Calculated properties

Formula & Space group & Case & Functional & Remark & Result & lab value \\
\hline
monoclinic lead titanate & P2$_{1}$/m & - & TPSSh & - & calculated largest energy gap near the Fermi level 3.888 eV; calculated electronic gap between occupied and empty levels 3.888 eV & - \\
TiHf2NbO8 & Cmmm & neutral O vacancy (next to 2 Hf and 1 Nb), 24-atom cell & DFT-r2SCAN & doubtful: the cell's symmetry or starting geometry may have kept it from a lower structure & calculated largest energy gap near the Fermi level 1.969 eV; calculated electronic gap between occupied and empty levels 0.000 eV & - \\
triclinic AgIn$_{2}$Te$_{3}$I & P1 & neutral vacancy on the In sublattice (V$_{In}$) (next to 4 Te), periodic cell with 28 atoms & DFT-PBEsol & - & calculated largest energy gap near the Fermi level 0.563 eV; calculated electronic gap between occupied and empty levels 0.000 eV & - \\
hexagonal YGaO$_{3}$ & P6$_{3}$cm & Zn-for-Ga substitution (Zn$_{Ga}$), 1 out of 6 & DFT-HSE06 & - & calculated largest energy gap near the Fermi level 3.635 eV; calculated electronic gap between occupied and empty levels 1.095 eV; total spin moment m$_{s}$ of the cell 1 Bohr magnetons; maximum atom-resolved spin moment 0.199 Bohr magnetons & - \\
monoclinic Ag$_{2}$SiS$_{3}$ & P2$_{1}$/c & Mn-for-Ag substitution (Mn$_{Ag}$) (3-fold site), 1 out of 8 & DD-PBE0 & - & calculated largest energy gap near the Fermi level 1.118 eV; calculated electronic gap between occupied and empty levels 0.000 eV; total spin moment m$_{s}$ of the cell 4 Bohr magnetons; maximum atom-resolved spin moment 3.897 Bohr magnetons & - \\
Hg7ZnTe8 & Amm2 & neutral Hg vacancy (site 4 of 4), 32-atom cell & DFT-HSE06 & - & calculated largest energy gap near the Fermi level 0.383 eV; calculated electronic gap between occupied and empty levels 0.000 eV & - \\
tetragonal BaCuAsS$_{4}$ & I-4 & neutral As antisite on the Cu site (As$_{Cu}$), periodic cell with 28 atoms & DFT-PBEsol & - & calculated largest energy gap near the Fermi level 0.982 eV; calculated electronic gap between occupied and empty levels 0.000 eV & - \\
monoclinic Mg$_{2}$Pb$_{3}$S$_{3}$Se$_{2}$ & Cm & neutral vacancy on the Pb sublattice (V$_{Pb}$) (site 2 of 3), periodic cell with 30 atoms & DFT-HSE06 & - & calculated largest energy gap near the Fermi level 1.332 eV; calculated electronic gap between occupied and empty levels 0.000 eV & - \\
trigonal GeBi$_{4}$Te$_{7}$ & P-3m1 & Se-for-Te substitution (Se$_{Te}$) (site 3 of 4), 14.3% Se doping & DFT-HSE06 & - & calculated largest energy gap near the Fermi level 0.893 eV; calculated electronic gap between occupied and empty levels 0.893 eV & undoped GeBi4Te7 (P-3m1): band gap 0.22 eV (0 K) \\
Ga$_{2}$TeSe & - & neutral Ga antisite on the Te site (Ga$_{Te}$) in a sheet, periodic cell with 32 atoms & DFT-HSE06 & - & calculated largest energy gap near the Fermi level 0.674 eV; calculated electronic gap between occupied and empty levels 0.491 eV; total spin moment m$_{s}$ of the cell 1 Bohr magnetons; maximum atom-resolved spin moment 0.134 Bohr magnetons & - \\
rhombohedral CrAlF$_{6}$ & R-3 & neutral Cu at an interstitial site (Cu$_{i}$), periodic cell with 32 atoms & DD-PBE0 & - & calculated largest energy gap near the Fermi level 3.534 eV; calculated electronic gap between occupied and empty levels 0.000 eV; total spin moment m$_{s}$ of the cell 13 Bohr magnetons; maximum atom-resolved spin moment 3.176 Bohr magnetons & - \\
triclinic Lu$_{4}$Hf$_{3}$O$_{12}$ & P-1 & - & DFT-PBEsol & - & calculated largest energy gap near the Fermi level 4.422 eV; calculated electronic gap between occupied and empty levels 4.422 eV & - \\
LiNbO3-type ZnSnO3 & R3c & Cd substituting for Zn, 1 in 8 & OFR2 & - & calculated largest energy gap near the Fermi level 1.257 eV; calculated electronic gap between occupied and empty levels 1.257 eV & undoped ZnSnO3 (R3c): band gap 3.4 eV \\
triclinic SnBGe$_{10}$ & P1 & widely separated impurity pair & DFT-r2SCAN & - & calculated largest energy gap near the Fermi level 0.397 eV; calculated electronic gap between occupied and empty levels 0.000 eV & - \\
CdZn3Se4 & Pmm2 & neutral Zn-on-Cd antisite, 32-atom cell & DD-RSH-CAM & - & calculated largest energy gap near the Fermi level 2.575 eV; calculated electronic gap between occupied and empty levels 2.575 eV & CdZn3Se4 (alloy, F-43m): band gap 2.46 eV (film, 15 K, photoluminescence) \\
orthorhombic KH$_{8}$N$_{3}$ & C222$_{1}$ & P-for-N substitution (P$_{N}$) (3-fold site), 1 out of 18 & DFT-HSE06 & - & calculated largest energy gap near the Fermi level 3.318 eV; calculated electronic gap between occupied and empty levels 3.318 eV & - \\
monoclinic Ba$_{3}$CaTe$_{4}$ & P2/c & Se-for-Te substitution (Se$_{Te}$) (next to 4 Ba and 2 Ca), 6.25% Se doping & DFT-r2SCAN & - & calculated largest energy gap near the Fermi level 1.971 eV; calculated electronic gap between occupied and empty levels 1.971 eV & - \\
benitoite-type BaSi$_{4}$O$_{9}$ & - & - & PBE0 & - & calculated largest energy gap near the Fermi level 6.949 eV; calculated electronic gap between occupied and empty levels 6.949 eV & - \\
triclinic Sc$_{2}$BiSbTe$_{6}$ & P1 & Ti-for-Sc substitution (Ti$_{Sc}$) (site 2 of 2), 1 out of 6 & r²SCAN+rVV10 & - & calculated largest energy gap near the Fermi level 0.468 eV; calculated electronic gap between occupied and empty levels 0.468 eV & - \\
monoclinic H$_{4}$MnO$_{2}$Cl$_{2}$ & C2/m & - & DFT (LDA) & not the ground state & calculated largest energy gap near the Fermi level 1.880 eV; calculated electronic gap between occupied and empty levels 1.880 eV & - \\
Ge7Si3 & I-4m2 & Sb substituting for Ge (site 3 of 4), 1 in 21 & EV93 & - & calculated largest energy gap near the Fermi level 0.791 eV; calculated electronic gap between occupied and empty levels 0.000 eV & - \\
rhombohedral Sr$_{3}$ScRhO$_{6}$ & R-3c & Ba-for-Sr substitution (Ba$_{Sr}$), 1 out of 12 & DFT-r2SCAN & - & calculated largest energy gap near the Fermi level 2.712 eV; calculated electronic gap between occupied and empty levels 2.712 eV & - \\
hexagonal Y$_{3}$CuSiS$_{7}$ & P6$_{3}$ & Se-for-S substitution (Se$_{S}$) (site 1 of 3), 1 out of 28 & DFT-HSE06 & - & calculated largest energy gap near the Fermi level 2.778 eV; calculated electronic gap between occupied and empty levels 2.778 eV & - \\
GaSe & P-6m2 & Au substituting for Se (site 2 of 2), 1 in 16 & rVV10 & doubtful: the moment doesn't fit the electron count, so bands are partly filled on this k-mesh & calculated largest energy gap near the Fermi level 0.307 eV; calculated electronic gap between occupied and empty levels 0.000 eV & undoped GaSe (P-6m2): band gap 2.0 eV (300 K) \\
orthorhombic MgVO$_{3}$ & Cmcm & P-for-Mg substitution (P$_{Mg}$), 1 out of 6 & DFT-HSE06 & - & calculated largest energy gap near the Fermi level 3.271 eV; calculated electronic gap between occupied and empty levels 3.271 eV; total spin moment m$_{s}$ of the cell 7 Bohr magnetons; maximum atom-resolved spin moment 1.614 Bohr magnetons & - \\
tetragonal Ga$_{2}$Se$_{2}$Te & I4$_{1}$md & Cl-for-Se substitution (Cl$_{Se}$), 1 out of 12 & DFT-HSE06 & - & calculated largest energy gap near the Fermi level 1.481 eV; calculated electronic gap between occupied and empty levels 0.000 eV & - \\
cubic Cs$_{2}$KIrF$_{6}$ & Fm-3m & - & DFT-HSE06 & - & calculated largest energy gap near the Fermi level 4.716 eV; calculated electronic gap between occupied and empty levels 4.716 eV & - \\
InGa5P2As4 & Cm & neutral In-on-Ga antisite (site 2 of 5), 36-atom cell & B3PW91 & - & calculated largest energy gap near the Fermi level 1.803 eV; calculated electronic gap between occupied and empty levels 1.803 eV & - \\
orthorhombic HfTi$_{2}$SiO$_{8}$ & Cmm2 & neutral Ti antisite on the Hf site (Ti$_{Hf}$), periodic cell with 48 atoms & DFT-HSE06 & - & calculated largest energy gap near the Fermi level 3.323 eV; calculated electronic gap between occupied and empty levels 3.323 eV & - \\
rhombohedral Al$_{2}$B$_{3}$P$_{4}$As & R3m & - & DD-RSH-CAM & - & calculated largest energy gap near the Fermi level 1.171 eV; calculated electronic gap between occupied and empty levels 1.171 eV & - \\
B-Nb2O5 & C2/c & - & vdW-DF & - & calculated largest energy gap near the Fermi level 2.597 eV; calculated electronic gap between occupied and empty levels 2.597 eV & Nb2O5 (phase not stated): band gap 3.4 eV (approximate) \\
trigonal Ga$_{2}$AsSb & P3m1 & - & r²SCAN50 & doubtful & calculated largest energy gap near the Fermi level 2.129 eV; calculated electronic gap between occupied and empty levels 2.129 eV & GaAs0.5Sb0.5 (alloy, F-43m): band gap 0.81 eV \\